Calculated properties

GaAl2BN4 [I-4] was studied in DFT-r2SCAN, where its unit-cell edge length a equals 4.229 Å, its lattice constant c equals 8.379 Å, its ρ equals 4.222 g/cm3, its mean nearest-neighbour (NN) spacing equals 1.729 Å and its shortest nearest-neighbor distance equals 1.625 Å.

Iron at the molybdenum position (FeMo) (site 2 of 3) in Mo3S2Se6W [No. 25] (1 out of 6) was studied in r2SCAN+rVV10, where its unit-cell edge length a equals 3.264 Å, its unit cell dimension b equals 12.90 Å, its lattice constant c equals 5.691 Å, its average distance from the dopant site to its 6 nearest neighbors equals 2.445 Å and its relative variation of the volume per atom equals -0.312 %.

Within DFT-HSE06, Mg2SiO4 [I-42d] is found to have a unit-cell edge length a of 6.956 Å and a lattice constant c of 6.501 Å.

A (100) thin film of InPd7 (ca. 8 Å thick) was studied in DFT-PBEsol, where its unit-cell edge length a equals 3.917 Å, its unit cell dimension b equals 15.71 Å, its mean nearest-neighbour (NN) spacing equals 2.724 Å and its thickness d from the bottommost to the topmost atom equals 6.043 Å.

matlockite-type BaClH was studied in DFT-PBEsol, where its unit-cell edge length a equals 4.341 Å, its lattice constant c equals 7.067 Å, its ρ equals 4.334 g/cm3, its mean nearest-neighbour (NN) spacing equals 2.807 Å and its mean bond length at the Ba site for 4-fold coordination equals 2.622 Å. Experimentally, BaClH (P4/nmm) has a = 4.399, c = 7.188 Å (PbFCl type) and a density of 4.15 g/cm³ (PbFCl type).

IrLaSn [No. 157] was studied in DFT-r2SCAN, where its unit-cell edge length a equals 7.513 Å and its lattice constant c equals 4.244 Å.

211 MAX phase AlCCr2 was studied in DFT-r2SCAN, where its unit-cell edge length a equals 2.822 Å and its lattice constant c equals 12.63 Å. Experiment gives AlCCr2 (P63/mmc) a = 2.859, c = 12.814 Å (hexagonal 211 MAX phase, ceramic, low-incidence XRD).

Within DFT-r2SCAN, aluminum at the boron position (AlB) in As6BGa5 [No. 1] (1 out of 4) is found to have a unit-cell edge length a of 3.927 Å, a unit cell dimension b of 6.817 Å, a lattice constant c of 10.39 Å, an average distance from the dopant site to its 4 nearest neighbors of 2.497 Å and a relative variation of the volume per atom of 1.702 %.

Within DFT-r2SCAN, Cs2H6Si [No. 164] is found to have a unit-cell edge length a of 5.832 Å and a lattice constant c of 4.911 Å.

Within DFT-r2SCAN, manganese at the iron position (MnFe) (next to 4 Fe and 8 Ni) in Fe5Ni4 [No. 139] (1 out of 15) is found to have a unit-cell edge length a of 7.581 Å, a lattice constant c of 3.576 Å, an average distance from the dopant site to its 12 nearest neighbors of 2.534 Å and a relative variation of the volume per atom of 0.862 %.

Zinc at the aluminum position (ZnAl) in AlO4W [No. 12] (16.7% Zn substitution) was studied in DFT-r2SCAN, where its unit-cell edge length a equals 9.138 Å, its unit cell dimension b equals 5.793 Å, its lattice constant c equals 4.573 Å, its average distance from the dopant site to its 6 nearest neighbors equals 2.047 Å and its relative variation of the volume per atom equals 1.827 %.

Antimony at the platinum position (SbPt) in PtS3TeZr [No. 156] (1 out of 4) was studied in r2SCAN+rVV10, where its unit-cell edge length a equals 3.712 Å, its lattice constant c equals 11.82 Å, its average distance from the dopant site to its 6 nearest neighbors equals 2.736 Å and its relative variation of the volume per atom equals 2.215 %.